First-principles data

compound & space group & system & lab value & functional & remark & result \\
\hline
Nb2Mo2S5Se3 & P3m1 & - & - & GGA-PBEsol & doubtful & density of states within about 0.4 eV of the Fermi level 0.380 states/eV per atom \\
MnRu$_{3}$ & #65 & - & - & RPBE & doubtful: it includes the strain energy of another functional's geometry & formation energy 0.4 eV/atom \\
YPd$_{2}$Si$_{2}$ & #139 & - & - & r²SCAN & doubtful: it includes the strain energy of another functional's geometry & formation energy -1.0 eV/atom \\
T-phase BiFeO$_{3}$ & - & external pressure of 2 GPa & BiFeO3 (R3c) at ambient pressure: volume = 12.36 Å³/atom (296 K, diffraction) & LDA & - & volume 12 Å³/atom \\